DFT results

Q: What does MACE-MPA-0 (machine-learned potential) give for tetragonal LaTi2Mn3 [No. 123]?
A: The cell volume per atom is 17.0 Å³/atom.

Q: What does HSE06 give for ZrNbWPd [Immm] (+2% uniaxial strain along [010])?
A: The cell volume per atom is 17.3 Å³/atom.

Q: What does r²SCAN+D3(BJ) give for monoclinic Hf3S4Te2 [No. 12] (-1% equibiaxial strain in (100))?
A: The cell volume per atom is 26.1 Å³/atom.

Q: What does PET-OMat-S (machine-learned potential) give for LaNi4Zn2 [I4/mmm]?
A: The cell volume per atom is 14.5 Å³/atom.

Task: estimate the SevenNet-l3i5+D3(BJ) (machine-learned potential) result for monoclinic Lu3ScC2F4 [No. 8].
Answer: cell volume per atom 14.0 Å³/atom

Task: estimate the r²SCAN result for tetragonal Ti2ReB2 [No. 127].
Answer: cell volume per atom 11.1 Å³/atom
As measured, it has a volume of 11.09 Å³/atom (diffraction).

Q: What does r²SCAN give for tetragonal Sr2Pd [No. 140]?
A: The cell volume per atom is 33.6 Å³/atom.

Q: What does SOGGA give for rhombohedral ordered ScSe0.5Te0.5 [No. 166]?
A: The cell volume per atom is 21.8 Å³/atom.

Q: What does MACE-MPA-0 (machine-learned potential) give for inverse perovskite Sr3SnO (-1.2% equibiaxial strain in (001))?
A: The cell volume per atom is 27.0 Å³/atom.

Q: What does r²SCAN+rVV10 give for trigonal Zr2SSeTe2 [No. 156]?
A: The cell volume per atom is 27.7 Å³/atom.

Q: What does SG4 give for cubic LiZrRhSn [No. 216]?
A: The cell volume per atom is 16.4 Å³/atom.

Q: What does HSE06 give for monoclinic Cs2TiF4Cl2 [No. 12] (under 3 GPa pressure)?
A: The cell volume per atom is 21.1 Å³/atom.

Task: estimate the HSE06 result for orthorhombic BaSrLa2Au8 [No. 71].
Answer: cell volume per atom 26.2 Å³/atom

Task: estimate the CAM-B3LYP result for Ag2ZnSnS4 [I-42m] (+1% biaxial strain in the (001) plane).
Answer: cell volume per atom 23.7 Å³/atom

Task: estimate the PBEsol result for rhombohedral In3GaNAs3 [No. 160].
Answer: cell volume per atom 23.9 Å³/atom

Task: estimate the r²SCAN result for cubic MgLu3O [No. 221].
Answer: cell volume per atom 20.5 Å³/atom